Simulation summary

With r2SCAN+D3(BJ), we obtain for HfTiBr3Cl3 [P31m, no. 157] (1/1 superlattice) a density of states within about 0.4 eV of the Fermi level of 0.410 states/eV per atom.

Experiment gives ZnO (P63mc) a bulk modulus of 139 GPa (wurtzite). With HSE06 hybrid DFT, we obtain for wurtzite ZnO a bulk modulus of 145 GPa.

With r2SCAN meta-GGA, we obtain for Zr8Cu2AsP [P422, no. 89] (1/1 superlattice) a calculated band gap of 0.00 eV.

With r2SCAN meta-GGA, we obtain for ordered Hf1.5Ti1.5Al [Pmm2, no. 25] (1/1 superlattice) a density of 8.198 g/cm³, a mean distance to the nearest neighbour of 2.875 Å, a lattice constant a of 4.798 Å, a lattice constant b of 5.823 Å, a lattice constant c of 5.314 Å and a mean distance from Ti to its 12 nearest neighbours of 2.975 Å.

In experiments on CdSiP2 (I-42d), the formation enthalpy is -108.8 kJ/mol, or -0.2819 eV/atom. Calculations on CdSiP2 [I-42d, no. 122] with HSE06 hybrid DFT yield an energy of formation of -0.26 eV per atom.

Calculations on Ag2ScAlO4 [P2/c, no. 13] (2/2 superlattice) with DFT-LDA (remark: doubtful: it includes the strain energy of another functional's geometry) yield an energy of formation of -2.35 eV per atom.

With SCAN0, we obtain for CsKRbAu3As2 [R3m, no. 160] (1/1 superlattice) a calculated band gap of 2.60 eV.

Calculations on TiWMn [I4mm, no. 107] with DFT (PBEsol) yield an energy of formation of -0.18 eV per atom.

Calculations on Zn2Cd2S2SeTe [C2] (1 + 1 superlattice) with WC yield a calculated band gap of 1.11 eV.

As measured, CaF2 (Fm-3m) has a band gap of 12.5 eV. Calculations on CaF2 [Fm-3m, no. 225] with LDA (VWN) yield a calculated band gap of 6.90 eV.

Calculations on a 2D sheet of BSe (180°-twisted bilayer, Se-on-Se stacking) with r2SCAN+rVV10 yield a binding energy of the two layers of 0.183 J/m².

Calculations on ordered Zr2Se0.5S0.5 [C2/m, no. 12] with DFT (PBEsol) yield a density of states within about 0.4 eV of the Fermi level of 0.615 states/eV per atom.

With PET-MAD-S 1.6 (machine-learned potential), we obtain for InAl2NAs2 [P3m1, no. 156] a volume of 20.1 Å³ per atom.

With HSE06 hybrid DFT, we obtain for NbCoSi [F-43m, no. 216] a volume of 14.3 Å³ per atom.

With vdW-DF-cx, we obtain for Cu4NiAg [Amm2, no. 38] (remark: doubtful: it includes the strain energy of another functional's geometry) an energy of formation of 0.09 eV per atom.

Calculations on Cu2C2N2SeS [Pm, no. 6] (1/1 superlattice) with DFT (PBEsol) yield a calculated band gap of 1.97 eV.

Experimentally, PbS (Fm-3m) has a volume of 25.98 Å³/atom (200 K, diffraction). Calculations on galena (PbS) [Fm-3m, no. 225] with r2SCAN meta-GGA yield a volume of 26.7 Å³ per atom.

With r2SCAN0, we obtain for CsNaZn2AsP [P4mm, no. 99] (1/1 superlattice) a calculated band gap of 1.84 eV.

Calculations on a 2D sheet of Mn2Ga2Se5 with r2SCAN meta-GGA (remark: not the ground state) yield an electron affinity of 4.07 eV.

Calculations on Ga2BiSb [P-4m2, no. 115] (4/4 superlattice) with DFT-LDA yield a calculated band gap of 0.00 eV.

Calculations on TiMoCu [P4/nmm, no. 129] with DFT-LDA yield a density of states within about 0.4 eV of the Fermi level of 0.609 states/eV per atom.

Calculations on TlRbLi2TeSe [Pmm2] (3 + 3 superlattice) with MACE-MPA-0 (machine-learned potential) yield a volume of 29.2 Å³ per atom.

Calculations on NbS2H [R3m, no. 160] with rev-vdW-DF2 yield an elastic constant C44 of 16.80 GPa and a Poisson's ratio (Hill average) of 0.238.

Calculations on Hg4SrBi2 [R-3m, no. 166] with PET-OMAD-S (machine-learned potential) yield an energy of formation of -0.26 eV per atom.

With r2SCAN+D3(BJ), we obtain for WHfS4 [Cmm2, no. 35] an energy of formation of -1.18 eV per atom.

With HISS, we obtain for a 2D sheet of CrSCl (2L, θ = 180°, Cl atop Cr) a calculated band gap of 2.78 eV.

With AM05, we obtain for ZrTiSi [Pma2, no. 28] (2/2 superlattice) a density of states within about 0.4 eV of the Fermi level of 0.834 states/eV per atom.

Calculations on Li2AuSb [F-43m, no. 216] with DFT (PBEsol) yield an energy of formation of -0.55 eV per atom.

With HSE06 hybrid DFT, we obtain for Hf3Si [Pm-3n, no. 223] a calculated band gap of 0.00 eV.

Calculations on NaLiTiCrSe4 [P2/m, no. 10] (1/1 superlattice) with MACE-MPA-0 (machine-learned potential) yield an energy of formation of -0.99 eV per atom.

Calculations on Hf2Fe3As2 [R3m] with vdW-DF2 yield a calculated band gap of 0.62 eV.

With r2SCAN meta-GGA, we obtain for AgAuCu4 [Amm2, no. 38] (1/1 superlattice) an energy of formation of 0.02 eV per atom.